DFT results

At the GGA-PBEsol level, C3NbTa2 [Amm2, No. 38] shows a volume of 11 Å³/atom.

According to GGA-PBEsol, CN4Ta2W3 [P3m1, No. 156] has a K0 of 389 GPa.

At the r2SCAN+D3(BJ) level, CsNa2NbO4 [I-42m, No. 121] (-3% biaxial strain in the (001) plane) shows an ε(0) of 6.

At the r²SCAN level, AlB2-type tantalum diboride shows a ρ0λ along c of 5.545 10⁻¹⁶ Ω m².

According to DFT-LDA, Ge9Si [R3m, No. 160] has a formation energy per atom of 0.0 eV/atom.

According to GGA-PBEsol, MnPt8 [I4/mmm] has a C13 of 227.6 GPa, a C33 of 344.8 GPa, a C44 of 109.7 GPa, a largest on-site spin moment of 3.638 μ_B, a polycrystalline Poisson's ratio ν (Hill average) of 0.354 and a longitudinal wave velocity of the polycrystalline aggregate of 4.365 km s⁻¹.

According to r²SCAN, Eu2AgMg [Amm2] (remark: doubtful: it relaxed to a cell whose proportions differ from the given one's by over 8%) has a K0 of 24 GPa.

At the r²SCAN level, AlGa4N5 [I4/m, No. 87] (remark: without LO-TO splitting) shows a highest Γ-point phonon frequency of 627 cm^-1.

According to WC, AlMoRh2 [I4/mmm, No. 139] has a mean density of states in a window of roughly ±0.2 eV centred on EF of 0.962 states/eV per atom, a Fermi-surface average of vF of 2.566 10⁵ m/s and a largest on-site spin moment of 0.000 μ_B.

According to HSE, V4Co4SiGe3 [P-43m] (at 8 GPa) (remark: without LO-TO splitting) has a highest Γ-point phonon frequency of 419 cm^-1.

According to HISS, AlAsGa3P2Sb [Pmm2, No. 25] has a volume of 23 Å³/atom.

At the r²SCAN level, rhombohedral AlBiO3 (+1.6% biaxial strain in the (11-20) plane) shows a volume of 11 Å³/atom.

According to GGA-PBEsol, NaAg3ZrS4 [P-43m] has a softest optical mode frequency at q = 0 (negative if unstable) of 44.25 cm^-1, a relative permittivity εr (electronic contribution, averaged over directions) of 5.399, a mean long-wavelength refractive index of 2.324 and a signed birefringence (nε − nω) of 0.000.

According to GGA-PBEsol, L12 PtNi3 [Pm-3m] (+1.5% biaxial strain in the (001) plane, other dimensions held) has a mean density of states in a window of roughly ±0.2 eV centred on EF of 1.634 states/eV per atom, a Fermi-surface average of vF of 2.543 10⁵ m/s, a near-EF spin polarization of -65.79 %, a largest on-site spin moment of 0.738 μ_B, an elastic strain energy of 8.234 meV/atom and a mean in-plane stress σ∥ (positive = tensile) of 7.221 GPa.

At the HSE level, In2N5PSi2Sr2 [P1, No. 1] shows a calculated energy gap of 2.5 eV.

According to rVV10, boron nitride [Fmm2, No. 42] (+6.75% shear strain between [001] and [100]) has an elastic strain energy of 43.88 meV/atom and a shearing stress of 22.73 GPa.

According to r²SCAN, γ-NOTa (-4.5% uniaxial strain along [001]) has an elastic strain energy of 25.10 meV/atom and an applied uniaxial stress (σ > 0 for tension) of -12.54 GPa.

According to GGA-PBEsol, Al2As2GaInSb2 [Cm, No. 8] has a calculated density of 6.038 g/cc, a mean nearest-neighbor separation of 2.706 Å, a unit-cell parameter a of 13.36 Å, a cell length b of 3.787 Å, a c-axis length of 7.057 Å and a cell angle beta (conventional cell) of 103.3 degrees.

At the HLE17 level, RbCs2TeF [P4/mmm] shows a hole eff. mass (directional harmonic avg.) of 0.909 m0.

At the GGA-PBEsol level, SiO2 [I-42d] (+3% uniaxial strain along [110]) shows a volume of 16 Å³/atom. In the lab, unstrained SiO2 (P3221) shows a volume of 12.55 Å³/atom (diffraction).

According to rVV10, CuMgPd2 [P4/mmm, No. 123] (on the lattice of MgPtPd2) has a mean density of states in a window of roughly ±0.2 eV centred on EF of 0.426 states/eV per atom and a Fermi-surface average of vF of 6.422 10⁵ m/s.

At the HSE06+D3 level, H3ISi [Pmn21, No. 31] (at 1.5 GPa) shows a volume of 17 Å³/atom. As measured, H3ISi (P21/c) at ambient pressure has a volume of 19.59 Å³/atom (diffraction).

According to TPSS, Ag2MgS4Sn [I-42m, No. 121] (remark: doubtful: it includes the strain energy of another functional's geometry) has a formation energy per atom of -0.5 eV/atom.

At the HSE level, BeCdS4Zn2 [R3m, No. 160] shows a me* of 0.23 m0.